Q: What does MACE-MPA-0+D3(BJ) (machine-learned potential) give for monoclinic zirconium(IV) oxide (-4.5% uniaxial strain along [001])?
A: The volume per atom is 11.7 Å^3/atom.
When unstrained ZrO2 (P21/c) is measured, the volume is 11.88 Å³/atom (diffraction).

Task: estimate the HSE12 result for Ga5NiTaTi (P4/mmm).
Answer: computed E_gap 0.00 eV

Q: What does HSE06 give for InScTe2 (R-3m)?
A: The computed E_gap is 0.00 eV.

Task: estimate the MS-B86bl result for NbTl2Br6 (C2/m) (remark: doubtful: it includes the strain energy of another functional's geometry).
Answer: E_form -0.80 eV/atom